DFT results

| crystal | symmetry | system | functional | result | experiment |
|---|---|---|---|---|---|
| Y4BiS3 | Cmmm, orthorhombic | - | r2SCAN meta-GGA | lattice constant a 8.169 Å; lattice constant b 11.48 Å; lattice constant c 4.036 Å; density 5.798 g/cm³; mean distance to the nearest neighbour 2.796 Å; mean distance from S to its 6 nearest neighbours 2.824 Å | - |
| Sn3GeSi12 | Cm, monoclinic | indium replacing tin (next to 3 Si and 1 Sn), substituted fraction x = 1/9 | r2SCAN meta-GGA | lattice constant a 13.31 Å; lattice constant b 3.948 Å; lattice constant c 13.98 Å; mean distance from the doped site to its 4 nearest neighbours 2.557 Å; change in volume per atom -0.121 % | - |
| SnSiO4 | Cmmm, orthorhombic | titanium replacing tin, substituted fraction x = 1/4 | HSE06 hybrid DFT | lattice constant a 6.240 Å; lattice constant b 6.379 Å; lattice constant c 2.893 Å; mean distance from the doped site to its 6 nearest neighbours 1.950 Å; change in volume per atom -1.989 % | - |
| MoMn2Al | - | (110) film, about 8 Å thick | DFT (PBEsol) | lattice constant a 4.165 Å; lattice constant b 5.753 Å; mean distance to the nearest neighbour 2.474 Å; height between the outermost atoms 6.698 Å | - |
| zircon scandium vanadate | - | - | HSE06 hybrid DFT | lattice constant a 6.775 Å; lattice constant c 6.098 Å; density 3.794 g/cm³; mean distance to the nearest neighbour 1.764 Å; shortest distance between two atoms 1.690 Å | a = 6.8, c = 6.153 Å (powder X-ray diffraction), density 3600 kg/m³ |
| MgAg2SnS4 | P-42m, tetragonal | cadmium replacing silver, substituted fraction x = 1/8 | r2SCAN meta-GGA | lattice constant a 5.700 Å; lattice constant c 5.950 Å; mean distance from the doped site to its 4 nearest neighbours 2.549 Å; change in volume per atom 1.240 % | - |
| L12-ordered Au3Cu | - | chromium replacing gold, 16.7% Cr doping | DFT (PBEsol) | lattice constant a 3.954 Å; mean distance from the doped site to its 12 nearest neighbours 2.796 Å; change in volume per atom -1.597 % | - |
| In3AlAs2Sb2 | Fmm2, orthorhombic | - | r2SCAN meta-GGA | lattice constant a 8.783 Å; lattice constant b 8.829 Å; lattice constant c 12.45 Å | - |
| Ba2LaCu5S6 | C2/m, monoclinic | - | r2SCAN meta-GGA | lattice constant a 13.82 Å; lattice constant b 4.088 Å; lattice constant c 10.35 Å | - |
| Si8C7Ge | F-43m, cubic | nitrogen replacing carbon (site 2 of 2), substituted fraction x = 1/28 | r2SCAN meta-GGA | lattice constant a 9.019 Å; mean distance from the doped site to its 4 nearest neighbours 1.984 Å; change in volume per atom -0.307 % | - |
| Fe13Ge3 | Pm-3m, cubic | palladium replacing iron (site 4 of 4), 3.85% Pd doping | r2SCAN meta-GGA | lattice constant a 5.788 Å; mean distance from the doped site to its 8 nearest neighbours 2.572 Å; change in volume per atom 0.818 % | - |
| NbMoCoAl9 | P312, trigonal | - | r2SCAN meta-GGA | lattice constant a 4.888 Å; lattice constant c 8.702 Å | - |